First-principles data

formula  symmetry  lab value  functional  cell volume per atom [Å³/atom]
Ca2TiRh4As3  P-4m2  -  r²SCAN  17.7
Ga1 Pd6  R-3m, no. 166  -  r²SCAN  14.9
Ca1 Ga1 Zn1  C2/m, no. 12  -  r²SCAN  20.7
Bi1 Pd6 Y12  Im-3, no. 204  -  r²SCAN  26.5
In1 N2 Sc4 Sn1  P-6m2, no. 187  -  r²SCAN  17.0
C18H11BrN3O4Re  P-1  -  r²SCAN+rVV10  11.2
Sr3IO7  Cm  -  r²SCAN  15.5
Ga2 Mo1 Zn1  I4/mmm, no. 139  -  r²SCAN  14.6
BaNiN  Pnma  volume = 19.89 Å³/atom (diffraction)  r²SCAN  19.9
Mg14ZrZn  P-6m2  -  r²SCAN  21.9
As4 Be5 K2  Cmcm, no. 63  -  r²SCAN  16.9
Mn3 N1 Si1  Cmcm, no. 63  -  r²SCAN  11.4
ZrNi4Ir  F-43m  -  r²SCAN  12.6
Ac1 La1 Rb2 Se4  P2/m, no. 10  -  r²SCAN+rVV10  34.8
CuC8H16S4I  I4, no. 79  volume = 11.01 Å³/atom (150 K, diffraction)  r²SCAN+rVV10  10.6
Al1 Ga1 Mg2 Zr2  P-6m2, no. 187  -  r²SCAN  19.5